According to PBEsol, Ba₂SnPbO₆ in P4/mmm, tetragonal (at 10 GPa) has a lattice constant a of 4.121 Å, a lattice constant c of 8.251 Å, a density of 8.254 g/cm³, a mean distance to the nearest neighbour of 2.208 Å, a shortest distance from Ba to its first shell of neighbours of 2.887 Å and a longest distance from Ba to its first shell of neighbours of 2.945 Å.

At the rev-vdW-DF2 level, HfPtSe4 in C2/m (-0.8% biaxial strain in the (100) plane) shows a density of states within about 0.2 eV of the Fermi level of 0.143 states/eV per atom, an energy relative to the unstrained cell of 1.112 meV/atom and a mean in-plane stress, positive in tension of -0.879 GPa.

According to PBEsol, Ti₂WMoSi₄ in Pmm2, orthorhombic (+1.5% biaxial strain in the (001) plane) has a lattice constant a of 3.095 Å, a lattice constant b of 8.126 Å, a lattice constant c of 4.619 Å, a density of 6.973 g/cm³, a mean distance to the nearest neighbour of 2.622 Å and a shortest distance from W to its first shell of neighbours of 2.613 Å.

At the PBEsol level, ordered GeTe₀.₅Se₀.₅ in R3m, rhombohedral (-1% biaxial strain in the (0001) plane) shows a volume of 23.8 Å³ per atom.

At the PBEsol level, In₃P₂As in Imm2, orthorhombic shows a shear modulus (Hill average) of 30.31 GPa, a Young's modulus (Hill average) of 78.32 GPa, a Poisson's ratio (Hill average) of 0.292, a Vickers hardness (empirical estimate) of 4.577 GPa and a longitudinal speed of sound in a polycrystal of 4.513 km/s.

According to TPSS, MoSi₃C₄ in P3m1, trigonal (remark: doubtful: it includes the strain energy of another functional's geometry) has a formation energy of -0.02 eV per atom.

At the r2SCAN level, SrNbO3 in Pm-3m (remark: without LO-TO splitting) shows a highest zone-center phonon frequency of 608 cm⁻¹.

At the MACE-MPA-0 (machine-learned potential) level, KBiHf2O6 in Amm2 shows a formation energy of -2.85 eV per atom.

At the AM05 level, Au₂O₃ in Fdd2, orthorhombic (+0.8% uniaxial strain along [001]) shows a hole mass (harmonic mean over directions) of 2.228 m_e, an energy relative to the unstrained cell of 0.110 meV/atom and a uniaxial stress, positive in tension of 0.347 GPa.

According to r2SCAN, Ta₂Al₃C₄ in P6₃/mmc, hexagonal (+1% biaxial strain in the (11-20) plane) has a volume of 11.3 Å³ per atom.

At the r2SCAN level, RbLuAg₈Sb₄ in C2/m, monoclinic shows a density of states within about 0.4 eV of the Fermi level of 0.183 states/eV per atom.

At the PBE level, InAlGaAs₃ in Cm, monoclinic shows a volume of 25.5 Å³ per atom.

At the EAM (force field) level, Au₂AgCu in Fm-3m, cubic shows an elastic constant C11 of 105.8 GPa, an elastic constant C12 of 132.0 GPa and an elastic constant C44 of 48.51 GPa.

According to PBE, BaSrTa2O6 in Amm2 (+1.6% uniaxial strain along [100]) has a lattice constant a of 7.908 Å, a lattice constant b of 3.191 Å, a lattice constant c of 10.90 Å, a density of 8.247 g/cm³, a mean distance to the nearest neighbour of 2.193 Å and a shortest distance from O to its first shell of neighbours of 2.039 Å.

At the BLYP level, TaW3N4 in Amm2 shows a formation energy of -0.51 eV per atom.

When TiN (Fm-3m) at ambient pressure is measured, the Poisson's ratio is 0.25, the longitudinal speed of sound is 9.4 km/s (Brillouin scattering) and the transverse speed of sound is 5.72 km/s (Brillouin scattering). When TiN (cubic, Fm-3m) at ambient pressure is measured, the C44 is 163 GPa. When TiN (rock-salt (B1), Fm-3m) at ambient pressure is measured, the Debye temperature is 636 K. At the PBEsol level, TiN in Fm-3m, cubic (at 9 GPa) shows an elastic constant C44 of 179.3 GPa, a Poisson's ratio (Hill average) of 0.233, a longitudinal speed of sound in a polycrystal of 10.55 km/s, a transverse speed of sound in a polycrystal of 6.226 km/s and an elastic Debye temperature of 986.1 K.

According to GLLB-SC, Ca₅ZnO₆ in P-6m2, hexagonal (+1.5% biaxial strain in the (0001) plane) has a calculated band gap of 4.60 eV.

At the LDA level, WSb₂ in Pnnm, orthorhombic shows a volume of 22.4 Å³ per atom.

At the PBE level, orthorhombic Ba₂In₂O₅ (+1.5% uniaxial strain along [001], other dimensions held) shows a mean distance to the nearest neighbour of 2.248 Å, a shortest distance from Ba to its first shell of neighbours of 2.682 Å and a longest distance from Ba to its first shell of neighbours of 2.923 Å.

Experiment gives PtGe (Pnma) a = 5.732, b = 3.701, c = 6.088 Å (diffraction, on the paper's own axes). At the LDA level, MnP-type PtGe (+0.75% biaxial strain in the (001) plane) shows a lattice constant a of 5.743 Å, a lattice constant b of 3.697 Å, a lattice constant c of 6.000 Å, a density of 13.96 g/cm³, a mean distance to the nearest neighbour of 2.471 Å and a shortest distance from Pt to its first shell of neighbours of 2.471 Å.

According to PW91, Fe₃AlH in Pm-3m, cubic (spins alternating (111) planes) has a net magnetic moment of 0.00 μB per atom.

At the PBEsol level, AgZr₂ in Cmcm, orthorhombic shows a density of states within about 0.4 eV of the Fermi level of 1.131 states/eV per atom.

At the SevenNet-0 (machine-learned potential) level, GaAlSb2 in R3m shows a volume of 30.2 Å³ per atom.

When Mo (Im-3m) is measured, the bulk modulus is 273 GPa (bcc, 298 K). At the WC level, Mo in Im-3m shows a bulk modulus of 278 GPa.